Compound; Space group; Case; Theory; Remark; Result; measured
trigonal C2 Hf2 N1 Zr1(10-10) surface; P-3m1; film 11.3 angstroms in thickness; DFT (PBEsol); -; near-Fermi-level density of states (DOS, window half-width ≈ 0.2 eV) 0.404 states/eV per atom; -
hexagonal calcium nitride chloride (Ca2NCl); P63/mmc; (11-20) surface plane, film 3.6 angstroms in thickness; r²SCAN+D3(BJ); doubtful: the result may owe much to the strain of another method's geometry; calculated smallest direct gap 1.463 eV; -
orthorhombic Bi2 Ca1 O4(010) surface; Fdd2; film 8.9 angstroms in thickness; SOGGA; -; CBM depth below vacuum 2.6 eV; -
Ca2AlCrF10; P-1; -; MS0; -; net spin moment 0.2 μ_B/atom; -
rhombohedral ordered In0.75Al0.25As; R-3m; Sn_In (site 2 of 2), 1-in-12 replacement; DFT (PBEsol); -; near-Fermi-level density of states (DOS, window half-width ≈ 0.4 eV) 0.454 states/eV per atom; -
LiMnO4; Cmcm; Na substituting for Li, 1 in 8; r2SCAN meta-GGA; -; substitution energy E_sub 0.3 eV; -
tetragonal Au1 Rh3 Y4; P4/mmm; La_Y (13-fold site), 1-in-16 replacement; r2SCAN meta-GGA; -; substitution energy E_sub 0.5 eV; -
tetragonal Ni2 Rh1 Sc3(110) surface; P4/mmm; film 6.6 angstroms in thickness; DFT-LDA; -; calculated E_gap 0.0 eV; -
triclinic Pb2 S2 Se1 Sn1; P1; P_Se (next to 3 Pb and 3 Sn), 1-in-6 replacement; PET-MAD-S 1.6 (machine-learned potential); -; substitution energy E_sub 1.2 eV; -
VAu; P21/m; (010) surface, 5.5 Å film; MACE-MPA-0 (machine-learned potential); doubtful; γ_surf 1.1 J/m2; -
monoclinic Nb2 Ni7; C2/m; -; optB88-vdW; -; near-Fermi-level density of states (DOS, window half-width ≈ 0.4 eV) 0.883 states/eV per atom; -
triclinic Cu1 Li5 O4(100) surface; P-1; film 9.9 angstroms in thickness; r²SCAN+D3(BJ); -; ionization potential (IP) 4.5 eV; -
hexagonal Ge1 La2 Ni3(11-20) surface; P-6m2; film 6.1 angstroms in thickness; DFT (PBEsol); -; work function φ 3.5 eV; -
YNiGe2; Cmcm; (001) surface, 8.3 Å film; optPBE-vdW; -; work function φ 4.2 eV; -
trigonal Mg1 O6 Sc2 Sn1(10-10) surface; P-3m1; film 8.7 angstroms in thickness; r²SCAN+D3(BJ)-ATM; -; γ_surf 1.0 J/m2; -
rhombohedral In1 O3 Sb1; R3m; -; TASK; -; electron effective mass 0.46 m0; -
tetragonal Ca1 Ir2 Si1; I41/amd; -; r²SCAN+SOC; -; near-Fermi-level density of states (DOS, window half-width ≈ 0.4 eV) 0.441 states/eV per atom; -
trigonal molybdenum mononitride (MoN); P3m1; La_Mo, 1-in-18 replacement; HSE06 hybrid DFT; doubtful: the cell isn't fully relaxed; near-Fermi-level density of states (DOS, window half-width ≈ 0.4 eV) 0.338 states/eV per atom; -
monoclinic Rh2 Y2 Zn1(010) surface; C2/c; film 10.6 angstroms in thickness; WC; -; work function φ 2.8 eV; -
monoclinic In4 La1 Pd1; P21/m; Cd_In (6-fold site), 1-in-16 replacement; HSE12s; -; near-Fermi-level density of states (DOS, window half-width ≈ 0.4 eV) 0.295 states/eV per atom; -
rhombohedral Ca3 In1 Rh8; R3m; Pt_Rh (site 2 of 4), 1-in-32 replacement; PET-OMAD-S (machine-learned potential); -; substitution energy E_sub -1.0 eV; -
cubic In1 Ti3; Pm-3m; -; rev-vdW-DF2; -; near-Fermi-level density of states (DOS, window half-width ≈ 0.4 eV) 1.329 states/eV per atom; -
trigonal O6 Ru2 Sr1(10-11) surface; P-31m; film 10.2 angstroms in thickness; r2SCAN meta-GGA; -; work function φ 5.2 eV; -
cubic Fe4 Ga1 Sc1; F-43m; Cu_Fe, 1-in-16 replacement; BEEF-vdW; doubtful: it includes the strain energy of another functional's geometry; substitution energy E_sub 0.3 eV; -
trigonal Nb3 Sn2 V4; P-3m1; -; DFT (PBEsol); -; atomic volume 16 Å3/atom; -
monoclinic Bi1 Cl1 O2 Sr1(010) surface; P21/m; film 8.4 angstroms in thickness; HSEsol; -; calculated E_gap 4.4 eV; bulk Bi1 Cl1 O2 Sr1 (Cmcm): band gap = 3.5 eV (powder)
AlB2AsPSb; Cm; -; HSE06 hybrid DFT; -; "density ρ 4.403 g/cc; nearest-neighbor distance averaged over all atoms 2.144 Å; cell length a 19.22 Å; b lattice parameter 3.639 Å; lattice parameter c 6.307 Å; conventional unit-cell parameter β 109.1 degrees"; -
monoclinic As1 Bi1 La2; C2/m; -; DFT (PBEsol); -; atomic volume 32 Å3/atom; -
rhombohedral Cu1 Pd1 Pt2 Sc4; R-3m; neutral V_Pd, 32-atom supercell; r2SCAN meta-GGA; -; "average outward breathing displacement of the defect's nearest neighbours -0.045 Å; maximum displacement of a host atom from its unrelaxed position 0.046 Å"; -
WCoGe; P31m; -; PBEsol+DMFT; -; "largest screened d-shell local moment in the paramagnetic phase 0.320 Bohr magnetons; max. instantaneous d moment 1.434 Bohr magnetons"; -
rhombohedral Ag2 Pt3(0001) surface; R-3m; film 11.7 angstroms in thickness; HSE06 hybrid DFT; -; calculated E_gap 0.0 eV; -
CsCl-type H4NCl; P-43m; -; SevenNet-l3i5 (machine-learned potential); -; atomic volume 10 Å3/atom; -